Calculated properties

HSE06 hybrid DFT gives YIn(AsO4)2 (I-4m2) a calculated Eg of 4.55 eV. r2SCAN, averaged at 300 K predicts that KAuO2 (Cmcm) has a mean hole effective mass mh* of 2.67 m_e. r2SCAN+rVV10 gives PrNiBi (F-43m) (remark: 4f moments left out) a magnetization M of 0.00 μB/atom. r2SCAN meta-GGA predicts that K4BeP2 (R-3m) has an atomic volume of 32.2 A^3/atom. In the lab, it shows a volume of 32.36 Å³/atom (diffraction). r2SCAN+rVV10 gives wolframite WNiO4 an atomic volume of 10.5 A^3/atom. Experimentally, it has a volume of 10.65 Å³/atom (diffraction). DFT (PBEsol) predicts that Al2MgLi2 (R-3m) has a ΔEf of -0.09 eV atom⁻¹. r2SCAN meta-GGA gives α-NaFeO2-type BiKSe2 a magnetization M of 0.00 μB/atom. r2SCAN+rVV10 predicts that GeO2 (R3) has a magnetization M of 0.00 μB/atom.